DFT results

When tetragonal TaMnPt₂Sn₂ [I-42d, tetragonal] is calculated with DFT-PBE, the volume is 20.6 Å³/atom.
When monoclinic Cd₂As₃I [C2/c, monoclinic] is calculated with DFT (r2SCAN), the magnetic moment per atom is 0.00 Bohr magnetons per atom.
When monoclinic Cu₂Nb₃S₆ [Cm, monoclinic] is calculated with DFT (r2SCAN), the volumetric mass density is 5.12 g/cm³, the cohesive energy is 5.16 eV atom⁻¹ and the electronic density of states at the Fermi level N(EF) is 0.266 per eV per atom.
We ran DFT (r2SCAN) on tetragonal Ga₂TeS₂ [I4₁md, tetragonal] and found that its r2SCAN electronic dielectric constant is 6.02.
We ran DFT-PBE on millerite (NiS) and found that its computed bandgap energy is 0.00 eV. In the lab, NiS (hexagonal NiAs-type, low-temperature phase, P63/mmc) shows a band gap of 0.15 eV (single crystal, optical reflectivity).
We ran DFT (r2SCAN) on monoclinic Mg₃Ni₂O₆ [C2, monoclinic] and found that its heat of formation is -2.06 eV atom⁻¹.
When tetragonal H₂O₂ [P4₁2₁2, tetragonal] is calculated with r²SCAN+rVV10, the volumetric mass density is 1.94 g/cm³, the signed distance to the hull of all other phases (positive above) is 255 meV atom⁻¹ and the cohesive energy is 3.15 eV atom⁻¹. In experiments on it, the density is 1.6434 g/cm³ (solid, 268.7 K) and the cohesive energy is 2.9044 eV per atom (tetragonal, 0 K).
When Cs2Pb2S3 [C2] is calculated with hybrid DFT (HSE06), the computed Eg^dir is 2.45 eV.